Sr3Sc2Cu2O5Se2 (I4/mmm, no. 139) by PBE0 → calculated largest eigenvalue gap in the neighborhood of the Fermi level 3.453 eV, calculated energy gap between occupied and unoccupied states 3.453 eV; vs experiment: band gap = 2.9 eV
NaGeSbO5 (C2/c, no. 15), Ga_Ge center, on 1 of 6 sublattice sites by HSE06 → calculated largest eigenvalue gap in the neighborhood of the Fermi level 3.196 eV, calculated energy gap between occupied and unoccupied states 0.655 eV, total spin magnetic moment of the cell 1 Bohr magnetons, largest local magnetic moment (spin contribution) 0.336 Bohr magnetons
SnTeS4 (Pmn2_1, no. 31) by LDA → calculated largest eigenvalue gap in the neighborhood of the Fermi level 0.458 eV, calculated energy gap between occupied and unoccupied states 0.458 eV
Ca3SnSe4 (Cmmm, no. 65), neutral O_i center, cell size N_atoms = 32 by LDA → calculated largest eigenvalue gap in the neighborhood of the Fermi level 1.250 eV, calculated energy gap between occupied and unoccupied states 1.250 eV
Li2PbGeS3Se (Cm) by GW (G0W0@r2SCAN) → calculated largest eigenvalue gap in the neighborhood of the Fermi level 2.910 eV, calculated energy gap between occupied and unoccupied states 2.910 eV
ordered TiPtGe0.4Si0.6 (Imm2, no. 44) by HSE06 → calculated largest eigenvalue gap in the neighborhood of the Fermi level 1.676 eV, calculated energy gap between occupied and unoccupied states 1.676 eV
LiH3N3C3O3Cl (R3m, no. 160), Br_Cl center, on 1 of 4 sublattice sites by HSE06 → calculated largest eigenvalue gap in the neighborhood of the Fermi level 5.986 eV, calculated energy gap between occupied and unoccupied states 5.986 eV
CuBS2 (I-42d), Sb substituting for Cu, 1 in 8 by GW (G0W0@r2SCAN) (remark: doubtful) → calculated largest eigenvalue gap in the neighborhood of the Fermi level 0.761 eV; vs experiment: undoped CuBS2 (I-42d): band gap = 3.61 eV (powder, UV-Vis diffuse reflectance)
Ba2MgSeO6 (Fm-3m, no. 225), neutral V_O center, cell size N_atoms = 40 by HSE06 → calculated largest eigenvalue gap in the neighborhood of the Fermi level 2.318 eV, calculated energy gap between occupied and unoccupied states 2.318 eV
Na2AgSbBr6 (R3, no. 146) by r2SCAN50 → calculated largest eigenvalue gap in the neighborhood of the Fermi level 5.083 eV, calculated energy gap between occupied and unoccupied states 5.083 eV
Ga2GeO5 (Pnnm, no. 58), W_Ge center, on 1 of 4 sublattice sites by r2SCAN → calculated largest eigenvalue gap in the neighborhood of the Fermi level 3.030 eV, calculated energy gap between occupied and unoccupied states 0.000 eV
CaV2O5 (P2_1/m, no. 11), Lu_Ca center, on 1 of 4 sublattice sites by HSE06 (remark: doubtful: the run may have ended in a false, metastable or unconverged electronic or spin state) → calculated largest eigenvalue gap in the neighborhood of the Fermi level 2.200 eV, calculated energy gap between occupied and unoccupied states 0.000 eV, total spin magnetic moment of the cell 0.000 Bohr magnetons, largest local magnetic moment (spin contribution) 1.246 Bohr magnetons
Sr2Zr3O8 (C2/m), H substituting for O (site 1 of 3), 1 in 16 by PBEsol → calculated largest eigenvalue gap in the neighborhood of the Fermi level 3.545 eV, calculated energy gap between occupied and unoccupied states 0.000 eV
K2TlFeO4 (I-4, no. 82), Pb_Fe center, on 1 of 4 sublattice sites by LAK (remark: not the ground state) → calculated largest eigenvalue gap in the neighborhood of the Fermi level 0.395 eV, calculated energy gap between occupied and unoccupied states 0.000 eV
cubic RbCdF3 (Pm-3m), Ag substituting for Cd, 1 in 7 by HSE06 → calculated largest eigenvalue gap in the neighborhood of the Fermi level 2.648 eV, calculated energy gap between occupied and unoccupied states 1.888 eV, total spin magnetic moment of the cell 1 Bohr magnetons, largest local magnetic moment (spin contribution) 0.671 Bohr magnetons
LaCu2BiO2Te2 (P4mm, no. 99), neutral V_O center, cell size N_atoms = 32 by r2SCAN+rVV10 → calculated largest eigenvalue gap in the neighborhood of the Fermi level 0.537 eV, calculated energy gap between occupied and unoccupied states 0.537 eV
NaAgF2 (P63/mmc), K substituting for Na, 1 in 8 by LDA → calculated largest eigenvalue gap in the neighborhood of the Fermi level 1.076 eV, calculated energy gap between occupied and unoccupied states 1.076 eV
ordered CdS0.625Se0.125Te0.25 (Pmm2, no. 25) by HISS → calculated largest eigenvalue gap in the neighborhood of the Fermi level 1.736 eV, calculated energy gap between occupied and unoccupied states 1.736 eV
LiB6C (Amm2, no. 38), Be_Li center, on 1 of 8 sublattice sites by DD-r2SCANH → calculated largest eigenvalue gap in the neighborhood of the Fermi level 1.083 eV, calculated energy gap between occupied and unoccupied states 0.000 eV
YRhH6 (R-3m, no. 166), Ba_Y center, on 1 of 4 sublattice sites by HSE06 → calculated largest eigenvalue gap in the neighborhood of the Fermi level 1.787 eV, calculated energy gap between occupied and unoccupied states 0.000 eV
ordered In0.25Ga0.25Al0.5N (Pm, no. 6) by RS-DDH → calculated largest eigenvalue gap in the neighborhood of the Fermi level 3.264 eV, calculated energy gap between occupied and unoccupied states 3.264 eV
Ge15SbS2Se12Te2 (Cm) by HSE06 → calculated largest eigenvalue gap in the neighborhood of the Fermi level 0.907 eV, calculated energy gap between occupied and unoccupied states 0.000 eV
Hf2Zr2SnS10 (P-1, no. 2) by HSE06+D3(BJ) → calculated largest eigenvalue gap in the neighborhood of the Fermi level 1.534 eV, calculated energy gap between occupied and unoccupied states 1.534 eV
La4YLuO9 (Cm, no. 8), neutral V_O center (next to 2 La and 2 Lu), cell size N_atoms = 30 by HSE06 → calculated largest eigenvalue gap in the neighborhood of the Fermi level 3.542 eV, calculated energy gap between occupied and unoccupied states 1.515 eV